First-principles data

In the lab, Pd (fcc, Fm-3m) shows a bulk modulus of 189 GPa (293 K, adiabatic). dhcp palladium (P6_3/mmc) was studied in SevenNet-l3i5 (machine-learned potential), where its bulk modulus K equals 165 GPa.
VMoC2 (P-3m1) was studied in PBEsol, where its in-plane ρλ product equals 7.458 10⁻¹⁶ Ω m² and its ρλ along the c-axis equals 7.152 10⁻¹⁶ Ω m².
sodium titanium disulfide (NaTiS2) (R-3m) (at the lattice parameters of NaCrS2) was studied in PBEsol, where its calculated band gap Eg equals 0.00 eV.
Within PBE+D3, Cu2HgSiSe4 (I-4) (at 1 GPa) is found to have an average volume per atom of 22.8 Å^3/atom.
ordered Hf0.5Ti0.5W2 (F-43m) ([001]–[110] shear strain: +3%) was studied in optB88-vdW, where its calculated band gap Eg equals 0.00 eV.
Within PBEsol, NiCrSb (P-62m) (ε_biax = +1% in the (0001) plane) is found to have a net magnetization of 1.04 μ_B/atom.
Within r2SCAN, spinel magnesium cobaltite (Fd-3m symmetry before optimization) is found to have a polycrystalline shear modulus in the Voigt-Reuss-Hill approximation of 83.56 GPa, a modulus of elasticity (Hill average) of 222.0 GPa, an energy per atom referenced to the Pmmn structure of -72.69 meV per atom, a VRH Poisson's ratio of 0.328 and a polycrystalline longitudinal sound velocity of 7.937 km/s.
Ga3PSb2 (Imm2) ((010) in-plane biaxial strain of -3.6%, no out-of-plane cell relaxation) was studied in r2SCAN+rVV10, where its strain energy equals 36.16 meV per atom and its average in-plane stress (tensile positive) equals -6.675 GPa.
Within SevenNet-0 (machine-learned potential), RuHfSr2O6 (C2/m) is found to have an average volume per atom of 13.2 Å^3/atom.
Within PBEsol, BaCaMgTeO6 (F-43m) is found to have an electron effective mass of 0.36 m_0.
Within r2SCAN, Hg2SrSi2 (I4/mmm) is found to have a ρ of 7.919 g/cc, a mean nearest-neighbour distance of 2.727 Å, an a of 4.697 Å, a c of 10.36 Å and a ⟨dNN⟩ (Hg site, 4-fold coordination) of 2.750 Å.
In4CdMgO8 (F-43m) was studied in PBEsol (remark: doubtful), where its reciprocal of the direction-averaged inverse hole effective mass equals 8.607 m_0.
HfSnSiO6 (P222_1) (P2221 ordering, 100% unlike pairs) was studied in revPBE, where its electron effective mass equals 0.81 m_0.
In experiments on AgCrS2 (R3m), the ordered moment is 2.66 μB (for Cr, at 1.5 K, by neutron diffraction, on a powder). Within PBEsol, silver chromium disulfide (AgCrS2) (R3m) (ε_biax = +1% in the (0001) plane) is found to have a largest single-site spin moment (m_max) of 2.619 Bohr magnetons, a strain energy of 1.312 meV per atom and an average in-plane stress (tensile positive) of 1.196 GPa.
B3SbAs2 (Imm2) was studied in GW (G₀W₀@PBE), where its calculated band gap Eg equals 1.42 eV.
GaCuAsCl (I2_12_12_1) was studied in WC (remark: doubtful: the gap is so narrow that the bands may be crossed or inverted), where its calculated band gap Eg equals 0.08 eV.